Computed values

| Compound | Space group | Functional | Enthalpy of formation [eV atom⁻¹] | observed |
|---|---|---|---|---|
| ZrCl3 (zirconium trichloride) | P63/mcm | PET-OMat (a learned potential that was trained on PBE), at its own relaxed structure and not DFT's | -1.75 | ZrCl3 (phase not stated): formation enthalpy -719.6 kJ/mol, or -1.865 eV/atom |
| La3Si2 | P4/mbm | vdW-DF3-opt2 | -0.65 | - |
| NaBaP3O9 | P212121 | PBEsol | -2.50 | - |
| marcasite ruthenium diphosphide | - | HSEsol | -0.87 | - |
| delafossite palladium cobaltate | - | BLYP | -0.95 | - |
| TaCl5 (tantalum pentachloride) | C2/m | MACE-MPA-0 (a learned potential that was trained on PBE), at its own relaxed structure and not DFT's | -1.35 | formation enthalpy -205.05 kcal/mol (298 K, chlorination calorimetry) |
| CeAl2 (cerium dialuminide) | Fd-3m | revTPSS | -0.44 | formation enthalpy -150 kJ/mol (give or take 0.021, at 300 K, by direct isoperibol calorimetry) |
| CsSmGeSe4 | P212121 | PBE | -1.17 | - |
| BaFe2Se3 | Pnma | optB88-vdW | -0.90 | - |
| rhombohedral silver tantalate | R3c | revPBE | -1.85 | - |
| senarmontite (antimony trioxide) | - | r²SCAN+D3 | -1.42 | formation enthalpy -1440.6 kJ/mol for Sb4O6 (cubic, 298 K) |
| mcconnellite (cuprous chromite) | - | BEEF-vdW | -1.48 | formation enthalpy -670.8 kJ/mol (delafossite 3R, powder, 298 K, third-law analysis of literature emf data with measured heat capacity) |
| Pd2ZrSn | Fm-3m | PBEsol | -0.77 | - |
| AuIn2 | Fm-3m | vdW-DF3-opt2 | -0.23 | formation enthalpy -18 kcal/mol (298.15 K) |
| cubic sodium sulfide | - | HSE06 | -1.16 | formation enthalpy -364.8 kJ/mol, or -1.26 eV/atom (298 K) |
| pyrite-type silicon diarsenide | Pa-3 | MS2 | 0.01 | SiAs2 (Pbam): formation enthalpy -11.1 kJ/mol (298 K, direct synthesis drop calorimetry) |
| chalcopyrite-type zinc silicon phosphide | - | HSE06 | -0.39 | formation enthalpy -123.9 kJ/mol, or -0.321 eV/atom |
| NbCo3 | P63mc | AM05 | -0.13 | NbCo3 (phase not stated): formation enthalpy -14.1 kcal/mol (298 K) |
| As2O5 (arsenic pentoxide) | P212121 | BEEF-vdW | -1.01 | formation enthalpy -921 kJ/mol (298 K) |
| fersmite (calcium metaniobate) | - | vdW-DF3-opt2 | -3.08 | formation enthalpy -2675.2 kJ/mol (298 K) |
| jeppeite (potassium hexatitanate) | C2/m | r²SCAN+D3 | -3.21 | - |
| Na2In2GeSe6 | Cc | PBEsol | -0.65 | - |
| tetragonal CsAuBr3 perovskite | I4/mmm | vdW-DF3-opt2 | -0.91 | - |
| defect chalcopyrite cadmium indium telluride | - | r²SCAN | -0.51 | - |